LiCa2AsO (space group P4/mmm, tetragonal) by PBEsol → bulk modulus 68 GPa
CaZr2TeO8 (space group Cmmm) by PBEsol → bulk modulus 176 GPa
HfZr3N4 (space group Pmmm) by SOGGA11 → bulk modulus 267 GPa
MgCdSSe (space group Pmm2, orthorhombic) by r2SCAN → bulk modulus 56 GPa
HfCuSn (space group P-6m2, hexagonal) by HSE06 → bulk modulus 119 GPa
MgIn2Te4 (magnesium indium telluride) (space group I4/m, tetragonal) by PET-OMAD-S (machine-learned potential) → bulk modulus 16 GPa
Ca3AlN (space group Pm-3m, cubic) by PBEsol → bulk modulus 54 GPa
LiGeP2 (space group I-42d) by MACE-MPA-0 (machine-learned potential) (remark: doubtful: the cell is unstable against strain in DFT) → bulk modulus 48 GPa
MgSc3FeCo (space group I4/mmm, tetragonal) by PET-OMat-S (machine-learned potential) → bulk modulus 70 GPa
CaSr4Se3S2 (space group Cm, monoclinic) by PET-OMat-S (machine-learned potential) → bulk modulus 45 GPa
CaLaCoGa (space group F-43m, cubic) by PBEsol (remark: not the ground state) → bulk modulus 49 GPa
InSe (space group Pnnm) by PBEsol → bulk modulus 33 GPa [expt.: InSe (3-layer polytype, R3m): bulk modulus 24 GPa (single crystal, single-crystal X-ray diffraction under pressure)]
Cd2HgSe2S (space group Cm) by PBEsol → bulk modulus 54 GPa
Cd3BiI3 (space group Pm) by PET-OMat-S (machine-learned potential) → bulk modulus 9 GPa
WMoGe2Si2 (space group Cm, monoclinic) by SevenNet-0 (machine-learned potential) → bulk modulus 182 GPa
RbAu2PS4 (space group I222, orthorhombic) by PBEsol → bulk modulus 18 GPa
Cd3ZnS2Te2 (space group P3m1, trigonal) by Stillinger-Weber (force field) → bulk modulus 54 GPa
Mg2Ni3PdAl2 (space group I4mm, tetragonal) by PBEsol → bulk modulus 122 GPa
Ta2ZrSi6 (space group C222, orthorhombic) by PET-OMat-S (machine-learned potential) → bulk modulus 161 GPa
LuRuIn5 (space group P4/mmm) by PBEsol → bulk modulus 83 GPa
Zn5S3SeTe (space group Imm2) by HSE06 → bulk modulus 65 GPa
half-Heusler HfCoBi by LDA → bulk modulus 150 GPa
FrKCl2 (space group R-3m, rhombohedral) by PET-MAD-S 1.6+D3(BJ) (machine-learned potential) → bulk modulus 15 GPa
BeZnTe2 (space group Cm) by PET-OMAD-S (machine-learned potential) → bulk modulus 53 GPa